Computed values

At the rev-vdW-DF2 level, rhombohedral GeSe (space group R3m) shows a cell length a of 3.962 Å, a c-axis lattice parameter of 10.19 Å, a ρ of 5.451 g/cm^3, an avg. NN distance r$_{NN}$ of 2.676 Å and a mean layer spacing of 3.397 Å. Experiment gives GeSe (R3m) c = 10.01 Å (powder XRD). Experiment gives GeSe (orthorhombic, Pnma) a density of 5.6 g/cm³ (298 K).
At the PET-OMat-S (machine-learned potential) level, TaNbMo$_3$ (space group R3m) shows an elastic stiffness coefficient c$_{44}$ of 98.83 GPa, a Poisson's ratio ν$_H$ in the Hill approximation of 0.337, a longitudinal sound velocity v$_l$ (polycrystalline) of 5.472 km s⁻¹, a v$_t$ (polycrystal) of 2.715 km s⁻¹ and a Debye temperature derived from elastic moduli of 355.1 K.
At the DFT-LDA level, Sn$_3$S$_2$Se$_3$Te (space group Cm) (remark: doubtful) shows a density of electronic states g(E) within roughly 0.2 eV on either side of the Fermi level of 0.121 states/eV per atom.
According to r2SCAN meta-GGA, silver subfluoride (Ag$_2$F) has a cell length a of 2.995 Å, a c-axis lattice parameter of 5.725 Å, a ρ of 8.762 g/cm^3, an avg. NN distance r$_{NN}$ of 2.465 Å and a shortest interatomic contact of 2.465 Å. In experiments on it, a = 2.995, c = 5.712 Å (CdI2 type) and the density is 8.6 g/cm³ (hexagonal).
At the DFT (PBEsol) level, ZrN(10-10) surface (space group P6$_3$/mmc) (film thickness 8.3 Å) shows a computed bandgap of 0.00 eV. Experimentally, bulk ZrN (NaCl type, Fm-3m) has a band gap of 0 eV (a metal, no gap).
At the PET-OMat-S (machine-learned potential) level, GaAl$_5$AsP$_5$ (space group Pmm2) shows a volume per atom of 21.3 Å^3/atom.
At the DFT (PBEsol) level, a (11-20)-oriented film of Ca$_2$N (around 9 Å in thickness) shows an electron work function of 2.36 eV.
At the DFT-LDA level, In$_3$Al$_3$P$_3$Sb$_2$As(10-10) surface (space group P31m) (film thickness 18.9 Å) shows a computed bandgap of 0.35 eV.
According to DFT (PBE), SrCaW$_2$O$_8$ (space group I-4) has a cell length a of 5.411 Å and a c-axis lattice parameter of 11.83 Å.
At the DFT (PBEsol) level, BaSrCu$_4$B$_4$O$_{12}$ (space group I422) (remark: not the ground state) shows a magnetization M of 0.00 Bohr magnetons per atom.
At the PET-OMAD-S (machine-learned potential) level, Mg$_2$Zn$_2$SeTe$_3$ (space group Pm) shows a Hill shear modulus of 16.51 GPa, a Young's modulus E in the Hill approximation of 43.81 GPa and a highest phonon frequency at q = 0 for the cell used in the calculation of 291.3 1/cm.
At the DFT (PBEsol) level, the (311) surface of Al (space group Fm-3m) (8.5 Å film) shows an electron work function of 4.21 eV. As measured, Al (α-Al, fcc, Fm-3m) has a work function of 4.28 eV.
According to DFT (PBE), neutral interstitial N (N$_{\mathrm{i}}$) in half-Heusler YNiBi (24-atom host supercell, chemical potentials taken from the elemental phases) (remark: doubtful: it includes the strain energy of another functional's geometry) has a formation energy E$_f$ of 1.56 eV.
At the PW91 level, Na4MgCdCl8 (space group P2/m) (remark: doubtful: it includes the strain energy of another functional's geometry) shows a ΔE$_f$ of -1.72 eV per atom.
At the r2SCAN meta-GGA level, In$_4$Br$_3$Cl (space group Cm) shows a ρ of 4.769 g/cm^3, an avg. NN distance r$_{NN}$ of 2.947 Å, a cell length a of 9.086 Å, a length of lattice vector b of 9.114 Å, a c-axis lattice parameter of 6.591 Å and a conventional unit cell angle β of 110.4 deg.
At the DFT (PBEsol) level, Pb$_2$STe (space group Cm) shows a volume per atom of 29.4 Å^3/atom.
At the PET-OMat-S (machine-learned potential) level, Sb replacing Te (SbTe) (site 2 of 4) in WMo$_3$Te$_8$ (space group P-6m2) (site fraction 1/24) (remark: doubtful: it includes the strain energy of another functional's geometry) shows a substitution energy of 0.96 eV.
At the DFT (PBE) level, B substituting for C (site 1 of 2) in Hf5Al2C3 (space group R-3m) (11.1% B) shows a density of electronic states g(E) within roughly 0.4 eV on either side of the Fermi level of 0.314 states/eV per atom.
According to DFT (PBE), a 2D slab of HfZrN$_2$Cl$_2$ (remark: doubtful) has a conduction band minimum below the vacuum level of 4.62 eV.
At the DFT (PBE) level, SnGe$_3$(11-20) surface (space group R3m) (H-terminated 6.3 Å slab) (remark: doubtful: it includes the strain energy of another functional's geometry) shows a surface energy referenced to the bulk and molecular H$_2$ of 0.354 J m⁻².
According to DFT-LDA, S replacing Se (SSe) (next to 3 Bi) in MnBi$_2$Se$_2$Te$_2$ (space group P1) (site fraction 1/8) has a total spin magnetic moment of the cell of 0.000 Bohr magnetons and a largest single-site spin moment (m$_{max}$) of 4.521 Bohr magnetons.
At the r²SCAN+D3(BJ) level, InSe (space group R3m) (remark: doubtful: it includes the strain energy of another functional's geometry) shows a ΔE$_f$ of -0.66 eV per atom. Experimentally, it has a formation enthalpy of -118 kJ/mol (at 298 K).
According to DFT-LDA, Ti4TaNbMoAl9 (space group Pmmm) has a density of electronic states g(E) within roughly 0.4 eV on either side of the Fermi level of 0.621 states/eV per atom and a mixing enthalpy with respect to Pmmm Ti$_4$TaNb$_2$Al$_9$ and Pmmm Ti$_4$TaMo$_2$Al$_9$ of -10.16 meV per atom.
At the MACE-MPA-0 (machine-learned potential) level, Lu$_2$Co$_3$Ru$_3$B$_4$ (space group Cmmm) shows a volume per atom of 12.0 Å^3/atom.